DFT results

Measurements on bulk SrGeOSe2 (P212121) find a band gap of 3.16 eV (UV-vis diffuse reflectance).
Q: What does hybrid DFT (HSE06) give for the (100) SrGeOSe2 surface (P212121, No. 19) (film thickness 7.0 Å)?
A: The theoretical minimum direct band gap is 3.363 eV.

Task: estimate the HSE06@PBE result for a free-standing 2D crystal of ordered SnS0.5Se0.5 (Pmc21, No. 26) (3 ML).
Answer: theoretical minimum direct band gap 1.575 eV

Q: What does revTPSS give for a free-standing 2D crystal of InSbSSe2 (P3m1, No. 156) (1-layer)?
A: The theoretical minimum direct band gap is 1.246 eV.

Q: What does LAK give for K2LiInAs2 (Cmce, No. 64)?
A: The theoretical minimum direct band gap is 1.393 eV.

Q: What does hybrid DFT (HSE06) give for strontium carbonate (SrCO3) (P21/m, No. 11)?
A: The theoretical minimum direct band gap is 6.652 eV.

Task: estimate the HISS result for the (11-20) BeCdSSe surface (P3m1, No. 156) (film thickness 13.3 Å).
Answer: theoretical minimum direct band gap 2.862 eV

Task: estimate the HSE06+D3 result for Hf3ZrS2Se6 (Pm).
Answer: theoretical minimum direct band gap 1.358 eV

Task: estimate the hybrid DFT (HSE06) result for a free-standing 2D crystal of gamma-palladium dichloride (P21/c, No. 14) (1-layer).
Answer: theoretical minimum direct band gap 2.721 eV and hole effective mass (harmonic mean over directions) 1.269 m_e

Task: estimate the hybrid DFT (HSE06) result for NaLaTiO4 (P4/nmm, No. 129).
Answer: theoretical minimum direct band gap 4.377 eV

Task: estimate the HISS result for the (101) BaCaPb surface (P4/nmm, No. 129) (film thickness 8.9 Å) (remark: doubtful: the gap is so narrow that the bands may be crossed or inverted).
Answer: theoretical minimum direct band gap 0.305 eV

Q: What does HLE17 give for Rb2NaIrBr6 (P-3m1, No. 164)?
A: The theoretical minimum direct band gap is 2.219 eV.

In the lab, bulk AgGaP2Se6 (α, orthorhombic, Pbca) shows a band gap of 2.6 eV.
Task: estimate the rev-vdW-DF2 result for a free-standing 2D crystal of AgGaP2Se6 (P-31c, No. 163) (1-layer).
Answer: theoretical minimum direct band gap 0.938 eV

Task: estimate the DFT (LDA) result for WSTe (Pmma).
Answer: theoretical minimum direct band gap 1.002 eV

Q: What does DFT (PBEsol) give for the (100) Mg2Cd2HgTe5 surface (Imm2, No. 44) (film thickness 9.2 Å)?
A: The theoretical minimum direct band gap is 1.643 eV.

Q: What does mBEEF give for the (100) Au5BiS4 surface (P-1, No. 2) (film thickness 12.1 Å)?
A: The theoretical minimum direct band gap is 0.710 eV.

Task: estimate the DFT (PBEsol) result for the (11-20) Cs4BeP2 surface (R-3m, No. 166) (film thickness 9.0 Å).
Answer: theoretical minimum direct band gap 0.640 eV

Task: estimate the hybrid DFT (HSE06) result for the (10-10) surface of Na3Ba3AsSb2 (P-62m) (14.4 Å film).
Answer: theoretical minimum direct band gap 1.006 eV

Task: estimate the HISS result for the (010) HgZn2SSe2 surface (Imm2, No. 44) (film thickness 4.0 Å).
Answer: theoretical minimum direct band gap 2.793 eV

Measurements on HGaO2 (Pnma) find a band gap of 4.9 eV (nanostructure, UV-vis absorption).
Q: What does TASK give for alpha-HGaO2 (Pnma, No. 62)?
A: The theoretical minimum direct band gap is 5.620 eV.

Q: What does HISS+SOC give for the (010) Cd5S2SeTe2 surface (Cm, No. 8) (film thickness 8.7 Å)?
A: The theoretical minimum direct band gap is 2.504 eV.

Task: estimate the hybrid DFT (HSE06) result for TiSiC2 (R3m, No. 160).
Answer: theoretical minimum direct band gap 1.912 eV

Task: estimate the DFT (PBEsol) result for SnHgS2 (P-3m1, No. 164) (remark: doubtful: the gap is so narrow that the bands may be crossed or inverted).
Answer: theoretical minimum direct band gap 0.585 eV

Q: What does DFT (r2SCAN) give for the (010) CdHgZnSe3 surface (Cm, No. 8) (film thickness 6.3 Å)?
A: The theoretical minimum direct band gap is 1.625 eV.

Q: What does HSEsol give for the (11-20) surface of In2Ga3AsSb4 (R3m) (6.6 Å film)?
A: The theoretical minimum direct band gap is 0.940 eV.

Q: What does PBEsol+D3 give for the (001) SrAuP surface (P213, No. 198) (film thickness 9.8 Å)?
A: The theoretical minimum direct band gap is 0.647 eV.

When YNbO4 (C2/c) is measured, the optical gap is 4.4 eV (at an unstated temperature, from Tauc plots of transmittance, on a single crystal).
Q: What does HSEsol give for YNbO4 (P2/c)?
A: The theoretical minimum direct band gap is 5.375 eV.

Q: What does HISS give for dipotassium tetrafluorozincate (K2ZnF4) (I4/mmm, No. 139)?
A: The theoretical minimum direct band gap is 9.207 eV.

Q: What does HSEsol give for Pd2GeO6 (C2/m, No. 12)?
A: The theoretical minimum direct band gap is 3.184 eV and the hole effective mass (harmonic mean over directions) is 2.287 m_e.

Q: What does DFT (PBEsol) give for CaZn2P2 (P-3m1)?
A: The theoretical minimum direct band gap is 1.017 eV.

Task: estimate the hybrid DFT (HSE06) result for a (11-20) film of RbScS2 (about 10 Å thick).
Answer: theoretical minimum direct band gap 2.740 eV

Task: estimate the hybrid DFT (HSE06) result for CsCdInP2 (C2/m, No. 12).
Answer: theoretical minimum direct band gap 1.257 eV

Task: estimate the hybrid DFT (HSE06) result for Ag5F3Br2 (C2/m, No. 12).
Answer: theoretical minimum direct band gap 1.574 eV